Compound; Space group; System; Method; Remark; Result; experiment
Ru2CoNi2Al3; R3m; +3% uniaxial strain along [1-100]; HSEsol; doubtful: the cells may be in different spin or electronic states, so their differences needn't come from the stated change; "electronic DOS in a window of about ±0.2 eV centered on the Fermi energy 0.266 states/eV per atom; near-E_F spin polarization -4.47 %; largest local spin magnetic moment μ_spin 2.346 μ_B"; -
AgAlF6; No. 148; ε = -3% along [0001], all other strain components zero; HLE17; doubtful: the average over energy may be far from the value at the Fermi level itself, and can even change the other way; electronic DOS in a window of about ±0.2 eV centered on the Fermi energy 1.344 states/eV per atom; -
TiHfAsSb; No. 156; ordering with P3m1 symmetry, 12% of pairs unlike; r²SCAN-L; doubtful: it includes the strain energy of another functional's geometry; ΔE vs. P63mc order -51.05 meV per atom; -
bcc Pb; -; -; LDA; -; cell volume per atom 28.9 Å³/atom; Pb (Fm-3m): volume = 30.32 Å³/atom (diffraction)
SnZnY; No. 194; biaxially strained by -0.5% in the (0001) plane; MACE-MPA-0 (machine-learned potential); -; "strain energy E_s 0.321 meV per atom; mean biaxial stress (tension positive) -0.449 GPa"; -
Ga6As3P2Sb; No. 8; -; r²SCAN+D3(BJ); -; "strong optical absorption onset E_onset at 10 μm⁻¹ 1.710 eV; power reflection coefficient at 589 nm 42.06 %; n(589 nm) 4.378; extinction coefficient at 589 nm 1.141; n(193 nm) 1.216; extinction coefficient at 193 nm 2.591"; -
GaAu2Mg; No. 225; biaxially strained by +0.8% in the (001) plane; mBEEF; -; "electronic DOS in a window of about ±0.2 eV centered on the Fermi energy 0.258 states/eV per atom; Fermi velocity averaged over the Fermi surface 12.33 10⁵ m/s"; -
Bi2Li4Ba; No. 166; -; r2SCAN; -; hole effective mass (harmonic mean over directions) 0.260 m₀; -
CoNbTa2Zr2; No. 12; uniaxial [001] strain of +2%; PBEsol; -; "electronic DOS in a window of about ±0.2 eV centered on the Fermi energy 0.795 states/eV per atom; strain energy E_s 3.592 meV per atom; uniaxial stress (tension positive) 3.153 GPa"; -
Ti2BaO5; No. 12; sheared by +2.25% between the [100] and [010] axes; PBEsol; -; "strain energy E_s 1.667 meV per atom; shear component of the stress tensor 1.898 GPa"; -
TiB; No. 62; uniaxial [100] strain of +4.5%; HSE06; -; calculated energy band gap 0.00 eV; unstrained TiB (Pnma): band gap = 0 eV (a metal, no gap)
NbGdO4; No. 15; -; PBEsol; -; largest local spin magnetic moment μ_spin 6.874 μ_B; -
Sc3MoN4; P2/c; -; PET-OMat-S (machine-learned potential); without LO-TO splitting; highest optical phonon frequency at Γ 622 1/cm; -
TiMo2Ni; R-3m; -; HSE06; doubtful: it includes the strain energy of another functional's geometry; E_form 0.37 eV atom⁻¹; -
21R-SiC; R3m; at 8 GPa; HSE06; -; calculated min. direct gap 3.990 eV; SiC (3C, F-43m) at ambient pressure: smallest direct gap = 6.0 eV (298 K)
ordered Ni3Si0.5Ge0.5; No. 123; uniaxial [100] strain of -1%; PET-OMat-S (machine-learned potential); -; cell volume per atom 11.0 Å³/atom; -
ZrSe2O6; No. 164; biaxially strained by -1.5% in the (0001) plane; rev-vdW-DF2; -; cell volume per atom 15.9 Å³/atom; -
La2GeI2; No. 166; under 2 GPa pressure; rev-vdW-DF2; doubtful: the gap is so narrow that the bands may be inverted; electron effective mass m* 0.28 m₀; -
Ga2CoRh4Mg; No. 123; -; HISS; -; "electronic DOS in a window of about ±0.2 eV centered on the Fermi energy 0.242 states/eV per atom; near-E_F spin polarization -0.68 %; largest local spin magnetic moment μ_spin 2.529 μ_B"; -
YSiGe; No. 187; ordering with P-6m2 symmetry, 100% of pairs unlike; AM05; doubtful: it includes the strain energy of another functional's geometry; ΔE vs. P6/mmm order 5.934 meV per atom; -
RuNa2Br6; No. 148; constrained to the Ag2RuBr6 lattice; PBEsol+DMFT; -; "largest lasting magnetic moment of any d shell in the paramagnetic regime 1.747 μ_B; maximum short-time (τ = 0) d-shell moment 2.144 μ_B"; -
CsNaBi2Ti4O12; Amm2; -1% biaxial strain in the (001) plane; PBEsol; -; cell volume per atom 13.6 Å³/atom; -
TaCrF6; No. 123; ordering with P4/mmm symmetry, 33% of pairs unlike; PBEsol; -; cell volume per atom 15.9 Å³/atom; -
ZrGeO4; No. 125; -; GW (G0W0 from r²SCAN); -; calculated min. direct gap 5.594 eV; -